{"compound": "gallium(II) sulfide (GaS)", "system": "atomically thin sheet, -0.8% uniaxial strain along a shortest lattice vector", "method": "PW91", "energy relative to the unstrained cell [meV/atom]": 0.498, "uniaxial stress, positive in tension [N/m]": -0.604}
{"compound": "monoclinic ordered K1.5Na1.5Cu3As2", "space_group": "Cm", "system": "-2.25% biaxial strain in the (001) plane, other dimensions held", "method": "GGA-PBEsol", "mean distance to the nearest neighbour [Å]": 2.653, "shortest distance from Na to its first shell of neighbours [Å]": 3.049, "longest distance from Na to its first shell of neighbours [Å]": 3.730}
{"compound": "trigonal MoTaSTe3", "space_group": "P3m1", "method": "DFT-LDA", "density of states within about 0.2 eV of the Fermi level [states/eV per atom]": 0.646}
{"compound": "trigonal SnSi5C6", "space_group": "P3m1", "system": "+0.75% biaxial strain in the (0001) plane", "method": "GGA-PBE", "strain normal to the (0001) plane [%]": -0.164}
{"compound": "tetragonal Ba3Ru2O7", "space_group": "I4/mmm", "method": "DFT-LDA", "density of states within about 0.4 eV of the Fermi level [states/eV per atom]": 0.672, "spin polarisation near the Fermi level [%]": -0.35}
{"compound": "trigonal ordered PbGe0.5Sn0.5", "space_group": "P3m1", "method": "SevenNet-l3i5 (machine-learned potential)", "volume [Å³ per atom]": 35.0}
{"compound": "Na3Cl2F", "space_group": "I4/mmm", "system": "on the lattice of Ag3Cl2F", "method": "PBE+D3(BJ)", "calculated smallest direct gap [eV]": 5.125}
{"compound": "monoclinic ScNi6C2Te2", "space_group": "Pm", "system": "+1.2% biaxial strain in the (100) plane", "method": "MACE-MPA-0 (machine-learned potential)", "volume [Å³ per atom]": 14.7}
{"compound": "tetragonal vanadium dioxyfluoride (VO2F)", "space_group": "P4/mmm", "method": "CHGNet 0.3.0 (machine-learned potential)", "volume [Å³ per atom]": 13.1}
{"compound": "tetragonal AuLi2AsSe4", "space_group": "P-42m", "system": "on the lattice of AuLi2AsS4", "method": "GGA-PBEsol", "lowest optical phonon at the zone centre (negative if imaginary) [cm⁻¹]": -40.32}
{"compound": "CuAu-type copper indium diselenide", "system": "-2% biaxial strain in the (001) plane", "experiment": "unstrained CuInSe2 (I-42d): volume = 24.30 Å³/atom (293 K, diffraction)", "method": "r²SCAN", "volume [Å³ per atom]": 24.2}
{"compound": "tetragonal cesium silver bismuth bromide (Cs2AgBiBr6)", "space_group": "P4/mmm", "system": "P4/mmm order with 67% unlike pairs", "method": "GGA-PBEsol", "volume [Å³ per atom]": 35.4}